DFT results

When rock-salt ZrN (Fm-3m) (-0.8% biaxial strain in the (111) plane) is calculated with DFT-PBEsol (remark: without LO-TO splitting), the ω_max(Γ) is 510 cm^-1.
We ran hybrid DFT (HSE06) on Hf₄CoAg (P4/mmm, #123) (remark: without LO-TO splitting) and found that its ω_max(Γ) is 181 cm^-1.
When 1T-tantalum disulphide (biaxial ε∥ = -1.2%, (0001) plane) is calculated with r2SCAN+D3(BJ) (remark: without LO-TO splitting), the ω_max(Γ) is 386 cm^-1. As measured, unstrained TaS2 (2H, P63/mmc) has a highest zone-centre phonon of 400 cm⁻¹ (Raman spectroscopy).
We ran DFT (r2SCAN) on MgRuO4F (C2/m) (remark: without LO-TO splitting) and found that its ω_max(Γ) is 949 cm^-1.
We ran DFT (LDA) on Ag2TlBSe4 (I-4) (remark: without LO-TO splitting) and found that its ω_max(Γ) is 540 cm^-1.
We ran hybrid DFT (HSE06) on niobium monoselenide (P-6m2, #187) (same cell size and shape as NbS) (remark: without LO-TO splitting) and found that its ω_max(Γ) is 361 cm^-1.
We ran PET-MAD-S 1.6+D3(BJ) (machine-learned potential) on Se₂I (C2/m, #12) (remark: without LO-TO splitting) and found that its ω_max(Γ) is 228 cm^-1.
When 3R-copper indium oxide (shear strain of +3.6% between the [0001] and [1-100] directions) is calculated with PBE0 (remark: without LO-TO splitting), the ω_max(Γ) is 677 cm^-1. Experimentally, unstrained CuInO2 (3-layer polytype, R-3m) has a highest zone-centre phonon of 678 cm⁻¹ (powder, Raman).
When iron monoboride (Cmcm, #63) (shear strain of +6.75% between the [100] and [001] directions) is calculated with BEEF-vdW (remark: without LO-TO splitting), the ω_max(Γ) is 801 cm^-1.
We ran DFT-PBEsol on LaTiAs (P4/nmm, #129) (remark: without LO-TO splitting) and found that its ω_max(Γ) is 295 cm^-1.
We ran hybrid DFT (HSE06) on In2Al2P3As (P-4m2) (remark: without LO-TO splitting) and found that its ω_max(Γ) is 425 cm^-1.
We ran DFT (r2SCAN) on ScIn₂AlN₄ (R-3m, #166) (P = 8 GPa) (remark: without LO-TO splitting) and found that its ω_max(Γ) is 690 cm^-1.
We ran DFT-PBEsol on TiCu₃ (Pm-3m, #221) (remark: without LO-TO splitting) and found that its ω_max(Γ) is 239 cm^-1.
When CdGaSbTe (R3m, #160) (biaxially strained by +2.25% in the (0001) plane, cell otherwise fixed) is calculated with SevenNet-0 (machine-learned potential) (remark: without LO-TO splitting), the ω_max(Γ) is 150 cm^-1.
We ran PET-OMAD-S (machine-learned potential) on In₃AlAs₂Sb₂ (Pmm2, #25) (+3% [010] uniaxial strain, lateral dimensions fixed) (remark: without LO-TO splitting) and found that its ω_max(Γ) is 307 cm^-1.
We ran DFT (r2SCAN) on Na₂ThAs₂ (P-3m1, #164) (biaxial ε∥ = +2.4%, (11-20) plane) (remark: without LO-TO splitting) and found that its ω_max(Γ) is 191 cm^-1.
We ran DFT-PBEsol on MgAuAs (P6₃mc, #186) (remark: without LO-TO splitting) and found that its ω_max(Γ) is 217 cm^-1.
We ran PET-OMAD-S (machine-learned potential) on NbWMo₄ (Cmm2, #35) (remark: without LO-TO splitting) and found that its ω_max(Γ) is 250 cm^-1.
When Cs₂BiOF₅ (I4mm, #107) is calculated with DFT-PBEsol (remark: without LO-TO splitting), the ω_max(Γ) is 671 cm^-1.
We ran DFT (r2SCAN) on red zinc diphosphide (biaxial ε∥ = +3%, (001) plane) (remark: without LO-TO splitting) and found that its ω_max(Γ) is 466 cm^-1.
We ran CHGNet 0.3.0 (machine-learned potential) on platinous sulfide (P4₂/mmc, #131) (-0.5% [100] uniaxial strain) (remark: without LO-TO splitting) and found that its ω_max(Γ) is 191 cm^-1.
We ran DFT-PBEsol on Sc2Se3 (R-3c) (remark: without LO-TO splitting) and found that its ω_max(Γ) is 294 cm^-1.
When SbInO₃ (R3c, #161) is calculated with DFT-PBEsol (remark: without LO-TO splitting), the ω_max(Γ) is 654 cm^-1.
When CaNbNO₂ (P4mm, #99) is calculated with DFT-PBEsol (remark: without LO-TO splitting), the ω_max(Γ) is 836 cm^-1.